Calculated properties

Compound, Symmetry, System, Functional, Remark, Result, expt.
cristobalite-like BPO4, -, "(100) biaxial strain, ε = +2%", MACE-MPA-0+D3(BJ) (machine-learned potential), -, energy difference ΔE with respect to the unstrained lattice 5.043 meV atom⁻¹; average in-plane stress (tensile positive) 3.695 GPa, -
RbO3F, R3m, -, PBEsol, without LO-TO splitting, ω_max(Γ) 992 cm^-1, -
TiS2, Pbcn, -, r2SCAN, -, ΔE_f -1.41 eV atom⁻¹, TiS2 (P-3m1): formation enthalpy = -400.8 kJ/mol (298.15 K)
KBr, Pm-3m, -, PBE, -, average volume per atom 32.7 Å3/atom, KBr (Fm-3m): volume = 35.69 Å³/atom (diffraction)
ordered Cd0.5Zn0.5Te, R3m, -, PBEsol, -, "stiffness matrix element C33 80.66 GPa; stiffness matrix element C44 15.83 GPa; polycrystalline Poisson's ratio ν (Hill average) 0.324; polycrystalline longitudinal elastic wave velocity v_l 3.441 km s⁻¹; speed of sound (shear waves, polycrystal) 1.758 km s⁻¹; elastic-constant Debye temperature T_D 186.5 K", -
MoPt, Pmma, -, PBEsol, without LO-TO splitting, ω_max(Γ) 227 cm^-1, -
Li3Al2, R-3m, -, PBEsol, -, 300 K lattice-scattering resistivity in the basal plane 9.245 μΩ-cm; c-axis electron-phonon resistivity at 300 K 11.67 μΩ-cm; electron-phonon coupling parameter 0.264; electronic MFP λ_e (T = 300 K) 16.92 nm, -
zinc-blende CdSe, -, "(001) biaxial strain, ε = -1%", PBE, -, average volume per atom 29.2 Å3/atom, unstrained CdSe (P63mc): volume = 28.05 Å³/atom (diffraction)
B2 PdCu, Pm-3m, "(001) biaxial strain, ε = -1.2%", PBE, -, average volume per atom 13.7 Å3/atom, unstrained PdCu (Pm-3m): volume = 13.34 Å³/atom (diffraction)
pyrite-type OsSe2, -, -, PET-OMAD-S (machine-learned potential), -, average volume per atom 17.4 Å3/atom, volume = 17.52 Å³/atom (diffraction)
BeHgS2, P-4m2, -, LDA, -, conduction-band effective mass 0.16 m_e, -
Li2F, P-3m1, at the lattice parameters of Ag2F, r2SCAN, -, electronic DOS in a window of about ±0.2 eV centered on the Fermi energy 0.129 states/eV per atom; directionally averaged bare plasma frequency 4.217 eV; unscreened plasma energy in the basal plane 5.111 eV; unscreened plasma frequency along c 1.057 eV; direction-averaged ρλ 24.38 10⁻¹⁶ Ω m²; ab-plane ρ × λ 16.60 10⁻¹⁶ Ω m², -
ZrHfO4, I41/a, -, PBE0@PBE, -, calculated direct band gap 6.987 eV, -
rock-salt BaS, -, -, GLLB-SC, -, directional harmonic mean hole mass ⟨1/m_h*⟩⁻¹ 0.693 m_e, -
Al3Ag, P4/mmm, -, r2SCAN+SOC, doubtful, mean magnitude of the group velocity on the Fermi surface 9.884 10⁵ m/s, -
LaAl2As2, P-3m1, -, WC, -, electronic DOS in a window of about ±0.2 eV centered on the Fermi energy 0.610 states/eV per atom, -
ordered Sc0.5In0.5N, P-4m2, -, PBEsol on HSE06 bands + SOC, -, "direction-averaged μ_e at 300 K 595.3 cm²/(V s); basal-plane electron mobility at 300 K 644.6 cm²/(V s); μ_e,∥c (300 K) 496.7 cm²/(V s); 300 K electron mobility averaged within the strain plane 644.6 cm²/(V s); μ_e,⊥(300 K) along the strain-plane normal 496.7 cm²/(V s); hole mobility μ_h at 300 K (averaged over directions) 43.73 cm²/(V s)", -
HfS2, P2_1/c, -, PBEsol, without LO-TO splitting, ω_max(Γ) 404 cm^-1, "HfS2 (P-3m1): highest zone-centre phonon = 336 cm⁻¹ (single crystal, Raman scattering)"
HfPtSi, F-43m, -, RPBE, -, ΔE_f -0.97 eV atom⁻¹, -
D022 TiAl3, I4/mmm, -, LDA, -, electronic DOS in a window of about ±0.2 eV centered on the Fermi energy 0.425 states/eV per atom; mean magnitude of the group velocity on the Fermi surface 4.643 10⁵ m/s, -
rock-salt BaTe, Fm-3m, "(110) biaxial strain, ε = +2%", WC, -, directional harmonic mean hole mass ⟨1/m_h*⟩⁻¹ 0.373 m_e, -
CuAl3, I4/mmm, -, PBEsol, -, room-temperature resistivity 4.8 μΩ-cm, -
Ba2CaN2, I4/mmm, -, PET-OMat-S (machine-learned potential), -, minimum optical phonon frequency ω_min at the Γ point (imaginary modes negative) -103.7 cm^-1, -
LiMgAs, F-43m, under an applied pressure of 10 GPa, PET-OMat-S (machine-learned potential), -, average volume per atom 17.0 Å3/atom, -
antifluorite Li2Te, Fm-3m, -, GW (G0W0 from PBE), -, calculated direct band gap 4.615 eV, -
MgCu2Ge, Fm-3m, -, PBEsol, without LO-TO splitting, ω_max(Γ) 270 cm^-1, -
A15 Mo3Si, Pm-3n, -, r2SCAN, -, electronic DOS in a window of about ±0.4 eV centered on the Fermi energy 0.462 states/eV per atom, -
Cu3Al, Pm-3n, at the lattice parameters of Mo3Al, AM05, -, calculated bandgap 0.00 eV, -
antifluorite Ca2Ge, -, -, GW (G0W0 from PBE), -, calculated direct band gap 1.188 eV, -
fluorite-type LaH2, -, "+3% (001) biaxial strain, out-of-plane dimension fixed", PBEsol, -, mean nearest-neighbour (NN) spacing 2.472 angstrom; shortest La–neighbor distance in the first coordination shell 2.472 angstrom; longest La bond length in the first coordination shell 2.472 angstrom, -
Ag3Pb, Pm-3m, -, EAM (force field), -, "speed of sound (shear waves, polycrystal) 1.265 km s⁻¹; elastic-constant Debye temperature T_D 156.2 K", -
B3N2P, I-4m2, "(100) biaxial strain, ε = +1%", GFN1-xTB (tight binding), -, energy difference ΔE with respect to the unstrained lattice 3.305 meV atom⁻¹; average in-plane stress (tensile positive) 6.686 GPa, -